DFT (PBE) gives Rh3Fe6Nd3Si5 (space group P-62m) a volume of 14.6 Å³ per atom.
DFT (PBE) predicts that MoW2Ge3Si3 (space group Cm) (-1.5% biaxial strain in the (001) plane) has a volume of 14.2 Å³ per atom.
DFT-LDA predicts that Pb6Se5Te (space group P-6m2) has a volume of 35.4 Å³ per atom.
DFT (PBE) gives TiGe (space group F-43m) a volume of 25.1 Å³ per atom.
CHGNet 0.3.0 (machine-learned potential) gives Pd2Ca2Ge (space group Fdd2) (+0.5% biaxial strain in the (100) plane) a volume of 21.8 Å³ per atom.
Stillinger-Weber (force field) predicts that ordered Cd0.5Zn0.5Se (space group P3m1) (+1.5% uniaxial strain along [0001]) has a volume of 25.3 Å³ per atom.
PET-MAD-S 1.6+D3(BJ) (machine-learned potential) predicts that AlB7P8 (space group Pmm2) has a volume of 16.9 Å³ per atom.
DFT (PBE) gives GaB2N2As (space group P3m1) a volume of 10.6 Å³ per atom.
DFT (PBE) gives PtNa4O4 (space group I4/m) a volume of 13.8 Å³ per atom.
EAM (force field) gives γ-TiCu (space group P4/nmm) (at 8 GPa) a volume of 13.9 Å³ per atom. In experiments on TiCu (P4/nmm) at ambient pressure, the volume is 14.22 Å³/atom (diffraction).
DFT (PBEsol) gives CuGaS2 (space group R-3m) a volume of 15.2 Å³ per atom. When CuGaS2 (I-42d) is measured, the volume is 18.75 Å³/atom (diffraction).
r²SCAN+rVV10 gives Li7Sn2 (space group Cmmm) (+1% uniaxial strain along [010]) a volume of 17.8 Å³ per atom. In experiments on unstrained Li7Sn2 (Cmmm), the volume is 17.84 Å³/atom (diffraction).
DFT-LDA predicts that GaI (space group C2/m) has a volume of 31.6 Å³ per atom.
PET-OMAD-S (machine-learned potential) gives YLaO3 (space group P-3m1) (-1.6% biaxial strain in the (0001) plane) (remark: doubtful: it relaxed to a cell whose proportions differ from the given one's by over 8%) a volume of 15.5 Å³ per atom.
WC predicts that Ga5P3Sb2 (space group R3m) has a volume of 23.8 Å³ per atom.
DFT (PBE) predicts that ordered Zr0.5Ti0.5Ge (space group R-3m) has a volume of 19.0 Å³ per atom.